Computed values

With optPBE-vdW, we obtain for C10H6N2O4 (P-1) (at 4.5 GPa) a V/N of 8.6 Å3/atom. As measured, C10H6N2O4 (P-1) at ambient pressure has a volume of 10.78 Å³/atom (diffraction).
With DFT-PBEsol, we obtain for Ge3SnS2Se2 (Pmm2) (remark: doubtful: it relaxed to a cell whose proportions differ from the given one's by over 8%) a calculated VBM–CBM gap of 0.00 eV.
With DFT (r2SCAN), we obtain for rhombohedral MnTiF₆ (R3̄) (remark: doubtful) a CBM effective mass of 4.71 m_e.
With hybrid DFT (HSE06), we obtain for tetragonal Ti₂TaSn (P4₂/mmc) (+2% biaxial strain parallel to (001), zero out-of-plane strain) a calculated VBM–CBM gap of 0.00 eV.
Calculations on monoclinic LiFeBr₂I₂ (C2) (+1.5% biaxial strain parallel to (001)) with DFT-PBEsol yield a maximum local spin moment of 3.572 μ_B, an energy relative to the unstrained structure of 0.665 meV/atom and a mean in-plane stress (negative in compression) of 0.203 GPa.
Calculations on orthorhombic NiSe₂ (Pbca) (fixed PdSe₂ cell) with DFT-PBEsol yield a Debye temperature derived from elastic moduli of 196.0 K. Experiment gives unstrained NiSe2 (Pa-3) a Debye temperature of 297 K (calorimetric, low-temperature limit).
Calculations on tetragonal ordered Hg₀.₂₅Zn₀.₇₅Se (I4̄2m) with WC yield a hole eff. mass (directional harmonic avg.) of 0.135 m_e.
With rVV10, we obtain for Au4Ag2Sn3 (C2/m) a DOS within ~0.2 eV of EF of 0.306 states/eV per atom.